Task: estimate the r²SCAN result for rhombohedral CrNiF6 (R-3) (-3% isotropic strain within the (0001) plane).
Answer: largest local spin magnetic moment μ_spin 1.823 Bohr magnetons, E_strain 3.957 meV/atom and mean biaxial stress (tension positive) -2.036 GPa

Task: estimate the PET-OMat-S (machine-learned potential) result for hexagonal Ba5Al6 (P-6m2) (remark: without LO-TO splitting).
Answer: ω_max(Γ) 315 1/cm

Q: What does PBEsol give for CsCl-type PtAl (remark: without LO-TO splitting)?
A: The ω_max(Γ) is 226 1/cm.

Task: estimate the MS2 result for tetragonal Cu2BiInSe4 (I-42m).
Answer: average volume per atom 25.9 Å3/atom

Task: estimate the PET-OMAD-S (machine-learned potential) result for Bi2Ir2O7 (Fd-3m) (-1.5% biaxial strain in the (111) plane).
Answer: average volume per atom 12.2 Å3/atom

Task: estimate the HSE06 result for C1b MnPtSn.
Answer: D(E) averaged from about 0.2 eV below to about 0.2 eV above EF 0.441 states/eV per atom, electron spin polarization in an energy window around EF -20.06 % and largest local spin magnetic moment μ_spin 4.332 Bohr magnetons
In experiments on it, the ordered moment is 3.52 μB (cubic half-Heusler, for Mn, 2 K, powder neutron diffraction).

Task: estimate the r²SCAN result for orthorhombic Au3GeS4 (Pmn21).
Answer: ρ 7.622 g/cc, average nearest-neighbor distance ⟨dNN⟩ 2.276 angstrom, unit cell dimension a 7.728 angstrom, b-axis length 6.493 angstrom, unit cell dimension c 6.876 angstrom and ⟨d⟩ from the Au site to its 4 NNs 2.543 angstrom

Task: estimate the HSE06 result for monoclinic ordered GeSe0.5Te0.5 (Cm) (+1.5% isotropic strain within the (001) plane).
Answer: unit cell dimension a 7.656 angstrom, b-axis length 4.119 angstrom, unit cell dimension c 6.933 angstrom, ρ 5.647 g/cc, average nearest-neighbor distance ⟨dNN⟩ 2.663 angstrom and smallest first-neighbour distance of selenium 2.596 angstrom

Task: estimate the r²SCAN result for tetragonal Tl2CdSiS4 (I-42m) (in the Tl2CdGeS4 lattice).
Answer: elastic Debye temperature θD 165.8 K

Q: What does PBEsol give for monoclinic La2Co2SiGeP2 (P21/m) (magnetic ordering: ferromagnetic)?
A: The D(E) averaged from about 0.4 eV below to about 0.4 eV above EF is 0.622 states/eV per atom and the largest local spin magnetic moment μ_spin is 0.000 Bohr magnetons.

Task: estimate the HSE06+D3 result for triclinic C7H8O2Te (P-1).
Answer: computed smallest valence-to-conduction band gap at the same k-point 3.011 eV

Task: estimate the PBEsol result for tetragonal HfTa3V4 (P4/mmm).
Answer: D(E) averaged from about 0.2 eV below to about 0.2 eV above EF 1.798 states/eV per atom

Q: What does rigid-ion Morse (force field) give for orthorhombic ZrO2 (zirconia) (Pca21) (+3% isotropic strain within the (010) plane)?
A: The average volume per atom is 11.9 Å3/atom.
In experiments on unstrained ZrO2 (Pca21), the volume is 11.28 Å³/atom (diffraction).

Q: What does PBEsol give for tetragonal Sn2Ge2SeTe3 (I4/mmm)?
A: The average volume per atom is 27.4 Å3/atom.

Q: What does DD-r2SCANH give for rhombohedral Bi2S2Se (R-3m)?
A: The computed bandgap energy is 1.37 eV.

Task: estimate the WC result for trigonal HgTe (mercury telluride) (P3221) (-3.6% strain applied along the [0001] axis).
Answer: optical absorption threshold at 10 per micron 1.645 eV, 589 nm reflectivity 53.42 %, index of refraction n for 589 nm light 5.123, k (589 nm) 2.551, index of refraction n for 193 nm light 1.102 and k (193 nm) 1.608
In the lab, unstrained HgTe (F-43m) shows a refractive index of 3.7.

Q: What does r²SCAN give for Pb4ZnS5 (I4) (on the lattice of Pb4CdS5) (remark: doubtful)?
A: The conduction-band effective mass is 0.29 m_e.

Q: What does HSE06 give for tetragonal NbVS5 (P4/nmm)?
A: The computed bandgap energy is 0.00 eV.

Q: What does HSE06 give for rhombohedral Zn2HfSiO6 (R3)?
A: The computed smallest valence-to-conduction band gap at the same k-point is 5.351 eV, the Voigt–Reuss–Hill shear modulus is 113.1 GPa, the Hill Young's modulus EH is 291.1 GPa, the C11 is 432.2 GPa, the C12 is 179.1 GPa and the C13 is 144.7 GPa.

Q: What does PBEsol give for monoclinic Ag2VPO6 (C2/m) (remark: doubtful)?
A: The hole eff. mass (directional harmonic avg.) is 2.832 m_e.

Task: estimate the LDA result for hexagonal Ti4InSn (P-6m2).
Answer: formation energy per atom -0.32 eV atom⁻¹

Task: estimate the PET-OMat-S (machine-learned potential) result for orthorhombic Pd5ZnAl2 (Cmmm) (remark: without LO-TO splitting).
Answer: ω_max(Γ) 245 1/cm

Q: What does LAK give for tetragonal Ba2HfTaO6 (P4/mmm) (-1% isotropic strain within the (110) plane)?
A: The D(E) averaged from about 0.2 eV below to about 0.2 eV above EF is 0.246 states/eV per atom.

Q: What does HSE12s give for tetragonal Gd3AlO (P-4m2) (external pressure of 6 GPa)?
A: The D(E) averaged from about 0.4 eV below to about 0.4 eV above EF is 0.422 states/eV per atom and the largest local spin magnetic moment μ_spin is 7.110 Bohr magnetons.

Task: estimate the AM05 result for orthorhombic BaAuZn (Cmcm) (remark: doubtful: it includes the strain energy of another functional's geometry).
Answer: formation energy per atom -0.38 eV atom⁻¹

Q: What does r2SCAN+D3(BJ) give for triclinic C28H30O2S2 (P-1) (external pressure of 3 GPa)?
A: The distance from S to its farthest first-shell neighbor is 1.739 angstrom and the volume strain εV is -13.96 %.

Task: estimate the vdW-DF result for monoclinic Ti2ReSSe5 (Cm).
Answer: D(E) averaged from about 0.2 eV below to about 0.2 eV above EF 0.851 states/eV per atom

Q: What does r²SCAN give for monoclinic WTa2Al8 (C2/m)?
A: The average volume per atom is 15.5 Å3/atom.

Task: estimate the LDA result for tetragonal ordered ZnS0.8Te0.2 (I-4).
Answer: conduction-band effective mass 0.15 m_e

Q: What does PBEsol give for orthorhombic Cu2GaMnSe4 (Ama2) (remark: not the ground state)?
A: The average volume per atom is 21.4 Å3/atom.

Q: What does PBEsol give for hexagonal Ta4Ir3 (P6/mmm) (in the Ta4Co3 lattice)?
A: The D(E) averaged from about 0.2 eV below to about 0.2 eV above EF is 0.675 states/eV per atom.

Q: What does HSE06+D3 give for orthorhombic CH4N2Se (P21212)?
A: The average volume per atom is 12.0 Å3/atom.